Computed values

* MgCdSSe (P3m1), at 1.5 GPa: PET-OMAD-S (machine-learned potential) volume 25 Å³/atom
* PtCuAsS2 (Cmc2_1): r²SCAN near-Fermi-level density of states (DOS, window half-width ≈ 0.4 eV) 0.182 states/eV per atom, highest zone-center phonon frequency of the computed cell 370.7 1/cm
* CaTlSbBr2Cl4 (C2), -3% uniaxial strain along [001]: DD-r²SCANH calculated VBM–CBM gap 4.7 eV
* Li4RaSb2 (R-3m), +1% biaxial strain in the (0001) plane: GGA-PBEsol strain energy E_s 1.207 meV per atom, half-trace of the in-plane stress tensor (compression negative) 0.761 GPa
* Ba3HfSn2O9 (P-3m1): mBEEF volume 14 Å³/atom
* RbSiH2 (C2), +1% biaxial strain in the (100) plane: HSE calculated VBM–CBM gap 2.9 eV
* Ta2TiN3 (Amm2): PBEsol+DMFT long-time d-shell moment in the paramagnet (maximum over sites) 0.162 μ_B, highest instantaneous on-site magnetic moment of the d electrons 1.427 μ_B, QP mass enhancement 1.113
* BaTiAs2 (P6_3/mmc), +1.2% biaxial strain in the (0001) plane: r²SCAN frequency of the lowest Γ-point optical mode (negative values denote imaginary frequencies) 65.17 1/cm
* α-Bi2O3 (P21/c), +1.6% biaxial strain in the (001) plane, other dimensions held: r²SCAN ⟨d_NN⟩ 2.146 Å, shortest Bi–neighbor distance in the first coordination shell 2.120 Å, longest Bi–X distance (X = first-shell neighbor) 2.855 Å
* Sr2CdB2O6 (C2/m): r²SCAN volume 12 Å³/atom
* ZrGa2 (Cmcm): GGA-PBEsol frequency of the lowest Γ-point optical mode (negative values denote imaginary frequencies) 74.67 1/cm
* TiTaC2 (P-3m1): GGA-PBEsol near-Fermi-level density of states (DOS, window half-width ≈ 0.4 eV) 0.267 states/eV per atom
* cubic perovskite BaCrO3: SCAN (remark: not the ground state) volume 12 Å³/atom
* CaO2 (C2/c), +3% uniaxial strain along [010], other dimensions held: r²SCAN+D4 total (electronic + ionic) dielectric constant 9
* VNbCSn (P-3m1): rev-vdW-DF2 (remark: doubtful: it includes the strain energy of another functional's geometry) ΔH_f -0.4 eV/atom
* MgZn2O3 (I-4m2): M06-SX calculated VBM–CBM gap 3.5 eV [experiment: MgZn2O3 (alloy, P63mc): band gap = 3.99 eV (film, optical transmission)]